Calculated properties

Crystal & Space group & Theory & Remark & Compression modulus [GPa] & experiment \\
\hline
Ir$_4$P$_4$Se$_3$Te & R3 & PET-OMAD-S (machine-learned potential) & - & 173 & - \\
GaB3AsBi3 & Cm & PET-OMAD-S (machine-learned potential) & - & 74 & - \\
O$_4$SiTi & P2/c & PET-OMAD-S (machine-learned potential) & - & 254 & - \\
BePbSn$_2$Te$_4$ & P2/m & PET-OMAD-S (machine-learned potential) & - & 48 & - \\
MgNbPt$_2$ & P4/mmm & HSE06 & - & 176 & - \\
BC$_3$Zr$_3$ & P4/mmm & HSE06 & - & 216 & - \\
C$_3$N$_2$Ti$_6$ & C2/m & PBEsol & - & 232 & - \\
CoMoW$_2$ & Ama2 & EAM (force field) & - & 272 & - \\
Ca2ZnO2ClBr & I4mm & PBEsol & - & 50 & - \\
Au$_2$BrNa$_3$ & P4/mmm & MACE-MPA-0 (machine-learned potential) & - & 23 & - \\
Sc4Ag4Al3Ga & Imm2 & PBEsol & - & 93 & - \\
In2C3N6 & R32 & PBEsol & - & 92 & - \\
PtRhSnZn & Pmmm & PBEsol & - & 187 & - \\
Cd$_2$GeP$_4$Sn & I$\bar{4}$ & PBEsol & - & 69 & - \\
As$_6$Ga$_5$In$_2$Sb & R3m & PET-OMAD-S (machine-learned potential) & - & 57 & - \\
Hf$_4$Zr & I4/m & PBEsol & - & 105 & - \\
CrN & P$\bar{6}$m2 & r2SCAN & - & 393 & CrN (Pnma): bulk modulus 262 GPa (powder, 295 K, synchrotron XRD in a diamond-anvil cell) \\
LiLu$_2$NbO$_6$ & R3 & PBEsol & - & 72 & - \\
Cl$_4$Ir$_4$O$_3$S & P3m1 & rVV10 & - & 52 & - \\
AlFe$_6$Ga$_3$V$_2$ & Immm & PBEsol & - & 229 & - \\
B$_2$O$_6$SrY & R$\bar{3}$ & HSE06 & - & 88 & - \\
Al$_8$Ca$_3$La & P3m1 & MACE-MPA-0 (machine-learned potential) & - & 61 & - \\
Ag$_2$S$_2$SiTe$_2$Zn & Fmm2 & PET-OMAD-S (machine-learned potential) & - & 56 & - \\
BaIn$_2$P$_2$ & R$\bar{3}$m & PET-OMat-S+D3(BJ) (machine-learned potential) & - & 52 & - \\
GeOV$_2$ & R3m & MACE-MPA-0 (machine-learned potential) & doubtful: it relaxed to a cell whose proportions differ from the given one's by over 8% & 132 & - \\
AlGa$_3$N$_4$ & Cm & r2SCAN & - & 201 & - \\
AlCuV$_2$ & P4/mmm & HSE06 & - & 169 & - \\
Ca$_2$IrLa$_2$Ru$_3$Sn$_4$ & Fmm2 & PET-MAD-S 1.6 (machine-learned potential) & - & 61 & - \\
CuGaY$_2$ & Fm$\bar{3}$m & HISS & - & 72 & - \\
Al$_3$FeTiZr & R3m & PBEsol & - & 127 & - \\
CdCl$_4$Zn & P222$_1$ & PET-MAD-S 1.6 (machine-learned potential) & - & 9 & - \\
Cd$_2$Sc & P6/mmm & LDA & - & 82 & - \\